Calculated properties

According to HSE06+D3, Pb4Ga4GeS12 [P-421c] has an a of 12.555 Å and a cell length c of 5.999 Å. In experiments on it, a = 12.673, c = 6.128 Å. According to GLLB-SC, pyrochlore Y2Ti2O7 [Fd-3m] (on the r2SCAN structure) has a computed minimum direct band gap of 5.09 eV. According to r2SCAN+D3, delafossite PdCrO<sub>2</sub> (remark: in its own antiferromagnetic order) has a magnetic moment of 0.00 μB per atom. According to PBE0, fluorite uranium(IV) oxide has a computed minimum direct band gap of 3.25 eV. Measurements on it find a band gap of 2.1 eV (fluorite (cubic), single crystal, spectroscopic ellipsometry). At the r2SCAN+D3 level, NaInTe2 [I4/mcm] shows an a of 8.265 Å and a cell length c of 7.192 Å. Experiment gives NaInTe2 (I4/mcm) a = 8.33 Å. At the r2SCAN+D3 level, LuFeO<sub>3</sub> orthoferrite shows a volume of 10.8 Å³/atom. As measured, LuFeO3 (Pnma) has a volume of 10.94 Å³/atom (diffraction). According to DFT (LDA), 2H-molybdenum diselenide has a compression modulus of 54 GPa. When it is measured, the bulk modulus is 45.7 GPa (2H, high-pressure X-ray diffraction). At the optB88-vdW level, cohenite (iron carbide) shows a magnetic moment of 1.36 μB per atom. When it is measured, the saturation moment per atom is 1.2 μB (cementite, 291 K, average per Fe atom at 18 C). According to DFT-HSE06, WOCl<sub>4</sub> (tungsten(VI) oxytetrachloride) [I4, tetragonal] (remark: without LO-TO splitting) has an ω<sub>max</sub>(Γ) of 891 cm⁻¹. According to DFT-PBEsol, Ge2 Mn1 Na2 Se6 [I4/mcm, tetragonal] has a computed minimum direct band gap of 0.98 eV. According to DFT-PBE, Ag1 In3 K2 Se6 [C2/c, monoclinic] has an a of 11.921 Å, a b lattice parameter of 11.899 Å, a cell length c of 21.757 Å and an interaxial angle β of 98.17 degrees. According to r2SCAN+D3, KYbSiS4 [P21] has a volume of 23.8 Å³/atom. In experiments on it, the volume is 24.10 Å³/atom (298 K, diffraction). At the DFT-r2SCAN level, D03 Fe<sub>3</sub>Ga shows a Fe spin moment of 2.71 Bohr magnetons. When it is measured, the ordered moment is 1.5 μB (for Fe, 298 K, site A). At the SCAN level, beta-lithium gallium oxide shows an elastic stiffness constant C<sub>44</sub> of 52.7 GPa and an elastic stiffness constant C<sub>66</sub> of 54.8 GPa. According to revPBE+D3, pyrochlore silver antimonate has an a of 10.358 Å. In the lab, AgSbO3 (Fd-3m) shows a = 10.27 Å (powder X-ray diffraction). According to DFT-PBEsol, rutile titania [P4<sub>2</sub>/mnm, tetragonal] has a ΔH<sub>f</sub> of -3.11 eV atom⁻¹. As measured, TiO2 (P42/mnm) has a formation enthalpy of -3.26 eV/atom (rutile, 298 K). According to PBE0, NaSmP2S6 [P21/c] (on the r2SCAN structure) (remark: 4f levels left out) has a computed E<sub>g</sub> of 4.50 eV. According to r2SCAN-L, orthorhombic zinc monoantimonide [Pbca, orthorhombic] has a ΔH<sub>f</sub> of -0.07 eV atom⁻¹. Measurements on it find a formation enthalpy of -3.6 kcal/mol (298 K). At the OFR2 level, diamond-cubic Ge [Fd-3m] shows a compression modulus of 63 GPa. Experiment gives it a bulk modulus of 77.8 GPa (diamond, single crystal, from stiffness constants). At the HSE06+D3 level, NiWO<sub>4</sub> (nickel(II) tungstate) [P2/c, monoclinic] (remark: D3 may have made this false) shows a maximum phonon frequency at Γ with the non-analytical term correction of 934 cm⁻¹. At the DFT-r2SCAN level, hcp lutetium shows a cohesive energy (E<sub>c</sub>) of 4.31 eV atom⁻¹. As measured, it has a cohesive energy of 102.2 kcal/mol (hcp, heat of sublimation). At the DFT-HSE06 level, Cu2 O2 Sr1 [I4<sub>1</sub>/amd, tetragonal] shows an a of 5.498 Å and a cell length c of 9.792 Å. As measured, it has a = 5.469, c = 9.826 Å (powder). At the DFT-r2SCAN level, PdGa [P213] shows a longitudinal sound velocity of 4.73 km s⁻¹, a shear-wave speed of 2.37 km s⁻¹ and a Θ<sub>D</sub> of 323 K. According to optB86b-vdW, Ge1 Li2 Pb1 S4 [I-42m, tetragonal] has an a of 6.526 Å and a cell length c of 7.796 Å. When it is measured, a = 6.522, c = 7.76 Å.